Simulation summary

compound; space group; case; method; remark; result; observed
CdGa₂SnO₆; No. 164; -; HSE; -; theoretical band-gap energy 0.66 eV; -
Cu₂CoMnO₄; No. 119; -1% equibiaxial strain in (001); GGA-PBEsol; -; volume 9.3 Å3/atom; -
CaZrMn₂Co₂; No. 44; -; GGA-PBEsol; -; "D(E) averaged from about 0.2 eV below to about 0.2 eV above E_F 1.034 states/eV per atom; spin polarization near the Fermi level -14.30 %; maximum atom-resolved spin moment 2.048 Bohr magnetons"; -
Co₂NiSi₆; No. 139; +1% equibiaxial strain in (001); GFN1-xTB (tight binding); -; volume 14.1 Å3/atom; -
SnSiO₄; No. 20; -; SevenNet-l3i5 (machine-learned potential); -; lowest zone-center optical phonon frequency (negative if imaginary) 50.55 1/cm; -
InAlNAs; No. 25; -; r²SCAN; -; lowest zone-center optical phonon frequency (negative if imaginary) 115.1 1/cm; -
AsSbSe₂Te; -; two-dimensional (2D) nanosheet; r²SCAN+D4; -; theoretical band-gap energy 0.64 eV; -
GaAl₃N₄; No. 8; Cm-ordered, unlike-pair fraction 46%; GGA-PBEsol; -; volume 10.7 Å3/atom; -
MnI₂O₇; No. 63; -; PBE+U; -; ΔH_f -1.05 eV/atom; -
KH2N; P42/ncm; -; HSEsol; -; theoretical lowest direct band-gap energy E_dir 3.856 eV; -
mercury indium selenide; No. 39; -; HSE06@PBE; -; theoretical band-gap energy 1.06 eV; HgIn2Se4 (I-4): band gap = 1.58 eV (experimental column of Table 2)
Zr3HfO8; Pmm2; +3% uniaxial strain along [001]; HSE06@PBE; -; theoretical band-gap energy 6.27 eV; -
Ti2Se3S; -; sheet; GGA-PBEsol; -; "mean nearest-neighbour distance 2.478 Å; out-of-plane distance between the outermost atoms 3.162 Å; lattice constant a 6.855 Å; average Ti-site bond length (6 nearest neighbors) 2.501 Å"; -
pyrochlore yttrium pyrogermanate; -; uniaxially strained by -1.2% along [111]; PET-MAD-S 1.6 (machine-learned potential); -; "E(ε) − E(0) 1.616 meV/atom; uniaxial stress σ (positive in tension) -3.893 GPa"; -
titanium dioxide; No. 180; -1% equibiaxial strain in (101̄0); optB88-vdW; -; volume 19.8 Å3/atom; unstrained TiO2 (P42/mnm): volume = 10.41 Å³/atom (diffraction)
PbGeP2; P3m1; -1.2% biaxial strain in the (0001) plane; r²SCAN; -; theoretical band-gap energy 0.28 eV; -
CsKNO8Cl; I-4m2; -; DFT-LDA; -; ΔH_f -0.70 eV/atom; -
hafnium nitride bromide; -; two-dimensional (2D) nanosheet; GGA-PBEsol; -; theoretical band-gap energy 2.03 eV; -
LiInTe2; P3m1; +2.25% biaxial strain in the (0001) plane; GGA-PBE; without LO-TO splitting; maximum zone-center phonon frequency (no LO-TO splitting) 319 1/cm; -
cesium sodium lanthanum chloride; No. 123; external pressure of 8 GPa; HSE06@PBE; -; theoretical band-gap energy 5.26 eV; -
β-cristobalite silica; No. 122; +0.5% equibiaxial strain in (001); GGA-PBE; without LO-TO splitting; maximum zone-center phonon frequency (no LO-TO splitting) 1105 1/cm; unstrained SiO2 (P42/mnm): highest zone-centre phonon = 966.2 cm⁻¹ (Raman)
SrRuO3; Cmcm; -; SevenNet-l3i5 (machine-learned potential); -; relative energy vs. the Imma polymorph 20.72 meV/atom; -
FeCo₅Pt₆; No. 65; -1.5% equibiaxial strain in (001); EAM (force field); -; "E(ε) − E(0) 5.479 meV/atom; mean in-plane stress (negative in compression) -4.502 GPa"; -
Ni₄PdCuSn₂; No. 166; -; GGA-PBEsol; -; "calculated density 10.10 g cm⁻³; mean nearest-neighbour distance 2.520 Å; lattice constant a 4.207 Å; unit-cell parameter c 20.67 Å; average Pd-site bond length (14 nearest neighbors) 2.768 Å"; -
zinc-blende InP; F-43m; -2% biaxial strain in the (001) plane; GGA-PBEsol; -; "E(ε) − E(0) 6.368 meV/atom; mean in-plane stress (negative in compression) -1.915 GPa"; -
SrV₂P₄O₁₄; No. 2; uniaxially strained by -0.75% along [010]; GGA-PBEsol; -; volume 12.2 Å3/atom; -
TiNiGe₂; No. 31; -; r²SCAN; -; D(E) averaged from about 0.2 eV below to about 0.2 eV above E_F 0.434 states/eV per atom; -
Al₂AsSb; No. 156; -; r²SCAN; doubtful; "average high-frequency dielectric constant 9.317; static refractive index n(0) averaged over directions 3.052"; -
calcium tellurate; No. 180; -; MACE-MPA-0 (machine-learned potential); -; "elastic stiffness constant C44 7.31 GPa; Voigt-Reuss-Hill Poisson ratio ν_VRH 0.352; polycrystalline longitudinal elastic wave velocity v_l 4.732 km/s; transverse sound velocity v_t of the polycrystalline aggregate 2.258 km/s; elastic-constant Debye temperature T_D 283.3 K"; -
LiAgCO₃; No. 9; -; GGA-PBEsol; doubtful; hole effective mass (harmonic mean over directions) 2.005 m₀; -
Na₂SnMoO₆; No. 148; -; GGA-PBE; -; "elastic stiffness constant C13 78.00 GPa; elastic stiffness constant C33 205.3 GPa; elastic stiffness constant C44 31.52 GPa"; -
Li₄BiH₄; No. 87; -; PET-OMat-S (machine-learned potential); doubtful: it relaxed to a cell whose proportions differ from the given one's by over 8%; lowest zone-center optical phonon frequency (negative if imaginary) -121.1 1/cm; -